Q: What does mBEEF give for ilmenite-type MgGeO₃ in R3̄, #148 (uniaxial strain ε = -3% along [0001]) (remark: doubtful: the differences between the cells may be largely numerical noise or rounding)?
A: The mean atomic volume is 9 Å^3/atom.
In the lab, unstrained MgGeO3 (R-3) shows a volume of 9.67 Å³/atom (diffraction).

Task: estimate the HSE06+D3(BJ) result for PtH₂Br₂ in Cmmm, #65.
Answer: bulk modulus B 26 GPa

Q: What does DFT (LDA) give for TiZr₂Se₃H₃I₃ in Cm, #8 (remark: doubtful: it includes the strain energy of another functional's geometry)?
A: The formation energy per atom is -1.1 eV atom⁻¹.

Q: What does r2SCAN+rVV10 give for AlSc₃N in P6₃/mmc, #194?
A: The mean atomic volume is 18 Å^3/atom.

Q: What does DFT (LDA) give for Rb2K2BeP2 in R3m?
A: The mean atomic volume is 31 Å^3/atom.

Task: estimate the DFT (r2SCAN) result for CuHfSrAs₂ in I4̄m2, #119.
Answer: lowest zone-center optical phonon frequency (negative if imaginary) 60.14 cm^-1

Task: estimate the hybrid DFT (HSE06) result for ScGeTe in P4/nmm, #129.
Answer: calculated E_g 0.0 eV

Task: estimate the MACE-MPA-0 (machine-learned potential) result for InCuZr in F4̄3m, #216 (remark: without LO-TO splitting).
Answer: highest optical phonon frequency at Γ 156 cm^-1

Task: estimate the r2SCAN+rVV10 result for KAgZn3O4 in Cm.
Answer: formation energy per atom -1.3 eV atom⁻¹

Q: What does DFT (PBEsol) give for GeS₂ in I4̄2d, #122 (uniaxial strain ε = -2.4% along [110]) (remark: without LO-TO splitting)?
A: The highest optical phonon frequency at Γ is 396 cm^-1.

Q: What does r2SCAN+SOC give for Si₄GeSn₃ in Pmm2, #25?
A: The formation energy per atom is 0.1 eV atom⁻¹.

Task: estimate the MACE-MPA-0 (machine-learned potential) result for Cu₃AsTe₂Se₂ in C2, #5.
Answer: mean atomic volume 25 Å^3/atom

Q: What does EAM (force field) give for B2 AlCo (+1% isotropic strain within the (111) plane)?
A: The lowest zone-center optical phonon frequency (negative if imaginary) is 275.9 cm^-1.

Q: What does SCAN give for Ti₂Hf₂N₄SO in Amm2, #38?
A: The hole effective mass (harmonic mean over directions) is 0.593 m0.

Task: estimate the vdW-DF-cx result for H₂AlCoO₄ in Cm, #8.
Answer: mean atomic volume 8 Å^3/atom

Task: estimate the DFT (r2SCAN) result for CaLi2As2 in P-3m1.
Answer: mean atomic volume 21 Å^3/atom

Task: estimate the DFT (PBEsol) result for GeTe2 in P-3m1.
Answer: electronic density of states near the Fermi level (within about 0.4 eV) 0.604 states/eV per atom

Q: What does GW (G0W0 from r2SCAN) give for AlIn₄N₅ in R3m, #160?
A: The calculated E_g is 0.7 eV.

Q: What does DFT (PBEsol) give for VW₂Al₃ in P4/mmm, #123?
A: The mean atomic volume is 15 Å^3/atom.

Task: estimate the r2SCAN+rVV10 result for MnSnS4 in P2/m (+1.5% shear strain between [010] and [001]).
Answer: average nearest-neighbour interatomic distance 2.406 angstrom, shortest Sn–neighbor distance in the first coordination shell 2.527 angstrom and largest Sn–ligand distance in the first coordination shell 2.549 angstrom

Q: What does DD-RSH-CAM give for InP (applied [110]–[001] shear of +3.6%)?
A: The calculated E_g is 1.2 eV.
Experiment gives unstrained InP (F-43m) a band gap of 1.35 eV (300 K).

Task: estimate the DFT (PBEsol) result for chalcopyrite MgSnAs2 in I-42d.
Answer: bulk modulus B 51 GPa

Q: What does PET-OMat-S+D3(BJ) (machine-learned potential) give for SnAlBaH in P3m1, #156?
A: The elastic stiffness constant C44 is 38.19 GPa, the Poisson's ratio from the Hill-averaged bulk and shear moduli is 0.181, the polycrystalline longitudinal elastic wave velocity v_l is 4.164 km s⁻¹, the transverse wave speed c_T in a polycrystalline solid is 2.599 km s⁻¹ and the θ_D from elastic constants is 296.9 K.

Task: estimate the DFT (r2SCAN) result for Al₃Ga₂In₂N₇ in R3m, #160.
Answer: hole effective mass (harmonic mean over directions) 0.638 m0

Task: estimate the DD-RSH-CAM result for ZrCaGeO₅ in C2/c, #15 (-1.6% isotropic strain within the (001) plane).
Answer: calculated lowest direct band-gap energy E_dir 7.574 eV

Q: What does DFT (LDA) give for Al₂MgTe₄ in R3̄m, #166 (remark: doubtful: it includes the strain energy of another functional's geometry)?
A: The formation energy per atom is -0.5 eV atom⁻¹.

Task: estimate the hybrid DFT (HSE06) result for GeTe in Cmcm, #63.
Answer: calculated E_g 0.0 eV
When GeTe (amorphous) is measured, the optical gap is 0.7 eV (amorphous).

Task: estimate the DFT (PBEsol) result for CsRbAuSb in P21/m.
Answer: mean atomic volume 38 Å^3/atom

Task: estimate the DFT (PBEsol) result for VW₂Si₆ in Fmmm, #69.
Answer: lowest zone-center optical phonon frequency (negative if imaginary) 131.0 cm^-1, total EPC strength λ 0.190 and 300 K electron mean free path 11.68 nm

Task: estimate the OFR2 result for RuFeMn₂ in Pmm2, #25 (P = 4 GPa).
Answer: electronic density of states near the Fermi level (within about 0.2 eV) 1.118 states/eV per atom and Fermi-surface average of v_F 3.288 10⁵ m/s

Task: estimate the r2SCAN+SOC result for AuCu3Zn4 in P4/mmm.
Answer: mean atomic volume 13 Å^3/atom

Task: estimate the GAM result for Ca₄N₂ClI in R3̄m, #166.
Answer: lowest zone-center optical phonon frequency (negative if imaginary) 52.63 cm^-1, direction-averaged optical dielectric constant 5.024, directionally averaged long-wavelength refractive index 2.241 and Δn (n_e − n_o) -0.074